Simulation summary

According to r2SCAN meta-GGA, Hf2TiNbN4 (space group P4/mmm, #123) has a maximum local moment m_max of 0.40 μB, a μ0M of 0.00 T, a modulus of the electron spin polarization P(EF) of 0.00 % and an energetic preference for ferromagnetism over the lowest-lying alternative ordering of -9 meV per magnetic atom.

At the HSE06 hybrid DFT level, K2B2S5 (space group Aea2, #41) shows a heat of formation of -0.9 eV atom⁻¹.

According to DFT (PBEsol), a (11-20) slab of HfZrOsPdSb2 (space group R3m, #160) has a surface energy of 1.8 J/m².

According to HSE06, on the structure from r²SCAN+rVV10, of the electrons alone, at long wavelengths, BaBe(CN2)2 (space group Pnma, #62) has a HSE06-calculated refractive-index anisotropy Δn of 0.401 and a n (HSE06) of 1.823.

According to r²SCANh, BaSr3W4O4N8 (space group P1, #1) has a calculated band-gap energy of 1.9 eV.

At the r²SCAN+rVV10 level, K2Sr6Cd7Ge39 (space group R3, #146) shows a G-modulus of 26 GPa and an elastic modulus (E) of 67 GPa.

At the r2SCAN meta-GGA level, Ta3V3C (space group P4/mmm, #123) shows a compression modulus of 202 GPa.

At the r2SCAN meta-GGA level, the (120) surface of Pt2B (space group Pnnm) shows a surface energy of 1.6 J/m².

According to r²SCAN+rVV10, MgPt2Ga2 (space group P-3m1, #164) has a G-modulus of 43.7 GPa and an elastic modulus (E) of 118 GPa.

At the HSE06 hybrid DFT level, RaHfO3 (space group Pm-3m) shows a calculated band-gap energy of 5.2 eV.

At the Boltzmann equation in r²SCAN level, KTaW2Si6N12 (space group P-62m, #189) (temperature: 300) shows a mean κ_lat at room temperature obtained by solving the phonon Boltzmann equation with r2SCAN force constants of 76.03 W/m·K, a lattice thermal conductivity along the least conductive direction at room temperature (r2SCAN) of 1.88 W/m·K, a lattice thermal conductivity anisotropy κ_max/κ_min at room temperature (r2SCAN) of 60.1, a mean relative phonon linewidth at room temperature (r2SCAN) of 0.3 % and a fractional contribution of intermode tunnelling to κph at room temperature from the phonon Boltzmann equation in r2SCAN of 2.02 %.

According to r2SCAN meta-GGA, Y5Si2Sb2 (space group Cmce, #64) has a G-modulus of 39 GPa and an elastic modulus (E) of 96 GPa.

At the r²SCAN+U level, AgCuO2 (space group P63/mmc) shows a calculated band-gap energy of 0.2 eV.

According to r²SCAN, from the Fermi surface, ordered Mg0.25Zn0.75Au (space group R-3m, #166) has a ⟨ħω_p⟩ of 8.47 eV.

At the r²SCAN, with a whole hole level, cristobalite-type BPO4 (element: O, hole: whole) shows a first inflection point of the O K-edge with a full core hole of 536.5 eV, an O K-edge first-peak energy with a full core hole of 538.4 eV, a X-ray absorption cross section at the first maximum of the oxygen K edge in the full-core-hole approximation of 1.763 Mb and a position of the oxygen K-edge absorption maximum in the full core-hole (FCH) approximation of 538.4 eV.

At the HSE06 hybrid DFT level, AgPbZrNbO6 (space group R3, #146) shows a calculated minimum direct energy gap of 4.23 eV.

According to HSE06 hybrid DFT, CdZnSeS (space group R3m, #160) has a calculated band-gap energy of 2.1 eV. In experiments on Cd0.5Zn0.5S0.5Se0.5 (wurtzite, P63mc), the band gap is 2.43 eV (film, 300 K, optical transmission).

According to r2SCAN meta-GGA, TiMoC2 (space group P63/mmc, #194) (spin-orbit: if heavy) has a line resistivity at 8 nm linewidth and 300 K (square cross-section, r2SCAN with any spin-orbit coupling correction) of 101.9 μΩ·cm.

At the r²SCAN+rVV10 level, ordered W0.5Mo0.5S4 (space group P1, #1) shows a frequency of the lowest-lying optic mode at the zone centre of 10 cm^-1, a highest zone-centre phonon wavenumber with the longitudinal-optical (LO) correction of 475 cm^-1 and a maximum eigenvalue of the total (electronic + ionic) static dielectric tensor of 9.7.

According to r²SCANh, Pb4Sn2TaSbO13 (space group C2, #5) has a calculated band-gap energy of 2.6 eV.

According to r2SCAN meta-GGA, Cu2O (space group P6422, #181) has a compression modulus of 106 GPa. Experimentally, Cu2O (Pn-3m) has a bulk modulus of 105 GPa.

According to phonons alone in r²SCAN, at 300 K, YTcRu (space group Ima2) has a r2SCAN electron mean free path at room temperature of 2.4 nm.

At the r²SCAN+D4 level, a (11-23) slab of Li2Te (space group P63/mmc, #194) shows a surface energy of 0.3 J/m².

According to r2SCAN meta-GGA, SrSn2As2 (space group R-3m, #166) has a net magnetization of 0.0 Bohr magnetons per atom.